First-principles data

## zinc germanium dinitride in P$\bar{4}$m2
HSE06 results
calculated bandgap: 2.50 eV
experimental value: ZnGeN2 (Pna21): band gap 3.2 eV

## Mg4Ge in P4/nmm
vdW-DF-cx results
calculated bandgap: 0.00 eV

## ScTi2N3 in P63/mmc
r2SCAN results
calculated bandgap: 0.00 eV

## Hf$_{2}$Ta$_{2}$O$_{9}$ (hafnium tantalum oxide) in C2/c
HSE06 results
calculated bandgap: 4.92 eV

## LaSb$_{3}$Se$_{2}$Te$_{7}$ in R3m
HSE06 results
calculated bandgap: 0.45 eV

## rhodium orthovanadate in Pc, treated as non-magnetic
r2SCAN+U results
calculated bandgap: 0.44 eV

## Cr$_{3}$Rh$_{2}$O$_{12}$ (chromium rhodium oxide) in R$\bar{3}$
r2SCAN+U results
calculated bandgap: 1.12 eV

## ordered Mg$_{0.75}$Cd$_{0.25}$Te in P$\bar{4}$3m
r2SCAN+rVV10 results
calculated bandgap: 2.41 eV
experimental value: Mg0.75Cd0.25Te (alloy, F-43m): band gap 2.8 eV (film)